DFT results

compound; symmetry; theory; result; measured
tetragonal Nd10OSe14; I4_1/acd; B3LYP; "lattice constant a 15.961 Å; lattice constant c 21.124 Å"; a = 15.598, c = 20.629 Å (293 K, diffraction)
rock-salt CsF; Fm-3m; DFT-r2SCAN; lattice constant a 6.012 Å; a = 6.014 Å (NaCl structure, 298 K)
CdI2-type HfTe2; -; MS2; "lattice constant a 3.902 Å; lattice constant c 6.821 Å"; a = 3.951, c = 6.659 Å (CdI2 type)
orthorhombic Fe3Al2Si4; Cmcm; DFT-r2SCAN; "lattice constant a 3.626 Å; lattice constant b 12.121 Å; lattice constant c 9.977 Å"; a = 3.669, b = 12.385, c = 10.147 Å (293 K, diffraction, on the paper's own axes)
ferroelectric NaNO2; -; r2SCAN+D3; "lattice constant a 3.439 Å; lattice constant b 5.375 Å; lattice constant c 5.479 Å"; a = 3.665, b = 5.358, c = 5.67 Å (diffraction, on the paper's own axes)
orthorhombic PdS2; Pbca; optB88-vdW; "lattice constant a 5.531 Å; lattice constant b 5.615 Å; lattice constant c 7.612 Å"; a = 5.46, b = 5.541, c = 7.531 Å (diffraction, on the paper's own axes)
Y3Ga5O12; Ia-3d; revPBE; lattice constant a 12.495 Å; a = 12.273 Å
gamma-Si3N4; Fd-3m; BEEF-vdW; lattice constant a 7.775 Å; a = 7.732 Å (cubic spinel (c-Si3N4), 0 K, synchrotron x-ray powder diffraction)